LiLaTi2O6 (lithium lanthanum titanium oxide) [Amm2] | SevenNet-0 (machine-learned potential) (remark: without LO-TO splitting) | highest phonon wavenumber at q = 0 (without LO–TO splitting) 739 cm⁻¹
V2Rh2GaAl [P-6m2] | GGA-PBEsol (remark: without LO-TO splitting) | highest phonon wavenumber at q = 0 (without LO–TO splitting) 352 cm⁻¹
Mg2Pd5P2 [P4/mmm] | GGA-PBEsol (remark: without LO-TO splitting) | highest phonon wavenumber at q = 0 (without LO–TO splitting) 510 cm⁻¹
Cr4Mg2CAs [P-3m1] | r2SCAN meta-GGA (remark: doubtful; without LO-TO splitting) | highest phonon wavenumber at q = 0 (without LO–TO splitting) 600 cm⁻¹
intermetallic Nb4Mo3Ru2 [P-3m1] | GGA-PBEsol (remark: without LO-TO splitting) | highest phonon wavenumber at q = 0 (without LO–TO splitting) 232 cm⁻¹
K4Na2SbBi [P-6m2] | GGA-PBEsol (remark: without LO-TO splitting) | highest phonon wavenumber at q = 0 (without LO–TO splitting) 154 cm⁻¹
intermetallic Ag2Pb3 [P63/mmc] | PET-OMAD-S (machine-learned potential) (remark: without LO-TO splitting) | highest phonon wavenumber at q = 0 (without LO–TO splitting) 144 cm⁻¹
intermetallic Ca8Co [Fm-3m] | PET-OMat-S (machine-learned potential) (remark: without LO-TO splitting) | highest phonon wavenumber at q = 0 (without LO–TO splitting) 195 cm⁻¹
intermetallic TaPt6Ga [P4/mmm] | GGA-PBEsol (remark: without LO-TO splitting) | highest phonon wavenumber at q = 0 (without LO–TO splitting) 183 cm⁻¹
HfZrPtCo [F-43m] | GGA-PBEsol (remark: without LO-TO splitting) | highest phonon wavenumber at q = 0 (without LO–TO splitting) 184 cm⁻¹
Li2MoSe4 (lithium molybdenum selenide) [Fd-3m] | PBEsol+U (remark: without LO-TO splitting) | highest phonon wavenumber at q = 0 (without LO–TO splitting) 338 cm⁻¹
Mg4P2BrCl [I-4] | MACE-MPA-0 (machine-learned potential) (remark: without LO-TO splitting) | highest phonon wavenumber at q = 0 (without LO–TO splitting) 404 cm⁻¹
Sn5Mg2Se3Te4 [Imm2] | PET-OMAD-S (machine-learned potential) (remark: without LO-TO splitting) | highest phonon wavenumber at q = 0 (without LO–TO splitting) 233 cm⁻¹
Pt2Co2GeSi3 [Pm] | MACE-MPA-0 (machine-learned potential) (remark: without LO-TO splitting) | highest phonon wavenumber at q = 0 (without LO–TO splitting) 374 cm⁻¹
intermetallic Mo2W7 [P-3m1] | PET-OMat-S (machine-learned potential) (remark: without LO-TO splitting) | highest phonon wavenumber at q = 0 (without LO–TO splitting) 223 cm⁻¹
C15 CaIr2 [Fd-3m] | r2SCAN meta-GGA (remark: without LO-TO splitting) | highest phonon wavenumber at q = 0 (without LO–TO splitting) 238 cm⁻¹
In4AlAsSb4 [R3m] | PET-OMat-S (machine-learned potential) (remark: without LO-TO splitting) | highest phonon wavenumber at q = 0 (without LO–TO splitting) 290 cm⁻¹
TaNbSn4 [I422] | SevenNet-l3i5 (machine-learned potential) (remark: without LO-TO splitting) | highest phonon wavenumber at q = 0 (without LO–TO splitting) 183 cm⁻¹
Lu4FeZn3 [P4/mmm] | r2SCAN meta-GGA (remark: without LO-TO splitting) | highest phonon wavenumber at q = 0 (without LO–TO splitting) 188 cm⁻¹
Mg2GeO4 [C2/m] | rigid-ion Morse (force field) (remark: without LO-TO splitting) | highest phonon wavenumber at q = 0 (without LO–TO splitting) 842 cm⁻¹ [experiment: Mg2GeO4 (Fd-3m): highest zone-centre phonon = 777 cm⁻¹ (powder, Raman)]
AgSbS16F6 [C2/c], 1 GPa | r2SCAN+D3(BJ) (remark: without LO-TO splitting) | highest phonon wavenumber at q = 0 (without LO–TO splitting) 648 cm⁻¹
ZnNbF6 (zinc niobium fluoride) [Fm-3m] | GGA-PBEsol (remark: without LO-TO splitting) | highest phonon wavenumber at q = 0 (without LO–TO splitting) 666 cm⁻¹
MgCu2TiSe4 (magnesium copper titanium selenide) [I-4] | MACE-MPA-0 (machine-learned potential) (remark: without LO-TO splitting) | highest phonon wavenumber at q = 0 (without LO–TO splitting) 291 cm⁻¹
MgPd4Ag4 [I4/mmm] | PET-OMat-S (machine-learned potential) (remark: without LO-TO splitting) | highest phonon wavenumber at q = 0 (without LO–TO splitting) 230 cm⁻¹